{"formula": "diamond cubic Sn", "xc": "GFN1-xTB (tight binding)", "remark": "without LO-TO splitting", "highest optical phonon frequency at Γ [cm⁻¹]": 214, "measured": "Sn (diamond cubic (alpha-Sn), Fd-3m): highest zone-centre phonon 198 cm⁻¹ (film, 300 K, Raman spectroscopy)"}
{"formula": "HfPtS4", "sg": "P2/m, monoclinic", "case": "(100) in-plane biaxial strain of +2.4%", "xc": "DFT (PBE)", "calculated VBM–CBM gap [eV]": 0.57}
{"formula": "W4Ti", "sg": "R-3m, rhombohedral", "xc": "DFT (PBE)", "remark": "doubtful: it includes the strain energy of another functional's geometry", "E_f [eV per atom]": -0.08}
{"formula": "Ta3Ir2Co6Al", "sg": "Cm, monoclinic", "case": "pressure: 6 GPa", "xc": "DFT (PBE)", "DOS within ~0.4 eV of E_F [states/eV per atom]": 1.081}
{"formula": "FeCoNi2B2", "sg": "Fmm2", "xc": "DFT (PBEsol)", "cell volume per atom [A^3/atom]": 8.5}
{"formula": "GeSi2C2Sn", "sg": "Cm, monoclinic", "case": "+1% [010] uniaxial strain", "xc": "DFT (r2SCAN)", "cell parameter a [angstrom]": 11.43, "lattice constant b [angstrom]": 3.516, "cell length c [angstrom]": 5.017, "volumetric mass density [g/cm3]": 4.915, "average distance from each atom to its closest neighbor [angstrom]": 2.023, "d_min(Ge–first shell) [angstrom]": 2.304}
{"formula": "Ti4Al2CN", "sg": "P-3m1, trigonal", "xc": "DFT (PBEsol)", "DOS within ~0.2 eV of E_F [states/eV per atom]": 0.446}
{"formula": "Nb2AlNi", "sg": "Pmm2, orthorhombic", "case": "pressure: 8 GPa", "xc": "DFT (PBEsol)", "cell parameter a [angstrom]": 2.746, "lattice constant b [angstrom]": 4.439, "cell length c [angstrom]": 4.754, "volumetric mass density [g/cm3]": 7.779, "average distance from each atom to its closest neighbor [angstrom]": 2.670, "mean distance d_avg of the 12 nearest atoms from the Nb site [angstrom]": 2.744}